PbSb2O6-type CaSb₂O₆(112̄0) surface, 5.3 Å thick film / revTPSS (remark: doubtful: it includes the strain energy of another functional's geometry) / γ_surf 1.30 J/m2
orthorhombic TiNiSi₂(100) surface (space group Pmmn), 5.8 Å thick film / GGA-PBEsol / average distance from each atom to its closest neighbor 2.330 Å / distance between the top and bottom atomic planes of the slab 4.189 Å / shortest interatomic distance 2.244 Å
orthorhombic CrNbSe₄ (space group Pmn2₁), two-dimensional structure, layer number N = 1 / GGA-PBE (remark: doubtful: it includes the strain energy of another functional's geometry) / E_form -0.68 eV per atom
alpha-WP₂(100) surface, 7.4 Å thick film / AM05 / density of states within about 0.2 eV of the Fermi energy 0.495 states/eV per atom
NiS (space group P-3m1), neutral Ni vacancy, 36-atom cell, Ni-rich / SevenNet-l3i5 (machine-learned potential) / formation energy E_f -0.11 eV
monoclinic Hf₂GeSiO₈ (space group C2/m) / r²SCAN / atomic volume 10.5 Å³/atom
tetragonal HfVSi(100) surface (space group P4/nmm), 3.6 Å thick film / LDA / WF 4.18 eV
cubic Cs₂TeCl₆(111) surface (space group Fm3̄m), 17.4 Å thick film / GGA-PBEsol / ionization energy 6.13 eV
HfSnS4 (space group Imma), (110) surface, 7.8 Å film / PBE0@PBE / conduction band minimum below the vacuum level 4.65 eV
delta-TiN(001) surface, 12.6 Å thick film / GGA-PBEsol / γ_surf 1.46 J/m2
CuAu-ordered GaAlAs2 (space group P-4m2) / GGA-PBEsol / calculated widest gap in the density of states around EF 1.004 eV / calculated occupied-unoccupied gap 1.004 eV
WVS4 (space group P-6m2), P substituting for S (next to 3 V), 6.25% P / PBE+D3(BJ) / density of states within about 0.4 eV of the Fermi energy 0.322 states/eV per atom / DOS spin polarization near EF -1.78 % / net spin magnetization integrated over the cell 3.145 μ_B / maximum local spin moment 0.748 μ_B
monoclinic Hf₃SSe₃Te₂ (space group Cm), two-dimensional structure, number of layers: 2 / rev-vdW-DF2 (remark: doubtful) / conduction band minimum below the vacuum level 5.01 eV
rhombohedral WS₂, two-dimensional structure, number of layers: 2 / HSE03 / calculated band gap Eg 1.77 eV; vs experimental value: WS2 (R3m): band gap 2.38 eV (nanostructure, 1 layer, 295 K, scanning tunnelling spectroscopy)
alpha-SnS (space group Pnma) / GGA-PBEsol / E_form -0.51 eV per atom; vs experimental value: formation enthalpy -100 kJ/mol (298 K)
hexagonal-diamond Ge (space group P63/mmc), (10-10) surface, 13.9 Å film, hydrogen-capped / HSE06 / calculated band gap Eg 1.16 eV
InBi, thin (100)-oriented layer, film thickness ~12 Å / GGA-PBEsol / unit-cell parameter a 4.884 Å / b 4.910 Å / average distance from each atom to its closest neighbor 3.081 Å / vertical height h between the lowest and highest atoms 9.556 Å
ZrTiS3Se (space group P3m1), As substituting for S (site 3 of 3), 1 in 12 / vdW-DF-cx (remark: doubtful) / net spin magnetization integrated over the cell 0.276 μ_B / maximum local spin moment 0.048 μ_B
rhombohedral Ta₃Nb₂C₅ (space group R3̄m) / GGA-PBEsol / density of states within about 0.4 eV of the Fermi energy 0.333 states/eV per atom
tetragonal HfTiO₄(100) surface (space group P4̄2₁m), 4.7 Å thick film / GGA-PBEsol / average distance from each atom to its closest neighbor 1.855 Å / distance between the top and bottom atomic planes of the slab 4.243 Å / shortest interatomic distance 1.815 Å
CaCdI4 (space group P2/m) / PET-MAD-S 1.6+D3(BJ) (machine-learned potential) / atomic volume 37.6 Å³/atom
trigonal MgZnSe₂ (space group P3m1), neutral Zn-site vacancy (site 1 of 3), 36-atom supercell, referenced to the pure elements / MACE-MPA-0+D3(BJ) (machine-learned potential) / formation energy E_f 3.14 eV
tetragonal CoNiSi₄ (space group P4/mmm), neutral Ni-site vacancy, 24-atom supercell, referenced to the pure elements / GGA-PBEsol / formation energy E_f 2.73 eV
Ge7Si5 (space group P3m1), Ga substituting for Si (site 4 of 5), 1 in 15 / r²SCAN / energy of substitution 0.24 eV
Sr2Pb3 (space group P4/mbm), (100) surface, 12.6 Å film / MACE-MPA-0 (machine-learned potential) / γ_surf 0.47 J/m2
tetragonal Ta₂Se (space group P4/nmm), neutral Ta-site vacancy (8-fold site), cell size N_atoms = 24 / r2SCAN+D3(BJ) / average outward displacement of the defect's nearest neighbors -0.047 Å / largest displacement magnitude among host-lattice atoms 0.119 Å
tetragonal CsBrF(110) surface (space group I4/mmm), 12.1 Å thick film / HSE06@PBE / ionization energy 6.60 eV
rutile TiO2 (space group P42/mnm), (100) surface, 6.9 Å film / GGA-PBE / ionization energy 7.79 eV; vs experimental value: TiO2 (P42/mnm): ionisation energy 7.36 eV (single crystal, (001) face, photoelectron spectroscopy)
monoclinic WSSe (space group Cm), two-dimensional structure, number of layers: 2 / PBE+D3(BJ) (remark: doubtful) / conduction band minimum below the vacuum level 3.99 eV
tetragonal WTiO₄ (space group I4̄m2) / r²SCAN / density of states within about 0.2 eV of the Fermi energy 0.278 states/eV per atom
hexagonal AgCuGa₂O₄ (space group P6̄m2), neutral native Ga interstitial, cell size N_atoms = 32 / GGA-PBEsol / calculated widest gap in the density of states around EF 0.376 eV / calculated occupied-unoccupied gap 0.000 eV
monoclinic Hf₂ZrS₄Te₂ (space group C2/m), two-dimensional structure, layer number N = 1 / r²SCAN (remark: doubtful: it includes the strain energy of another functional's geometry) / E_form -1.53 eV per atom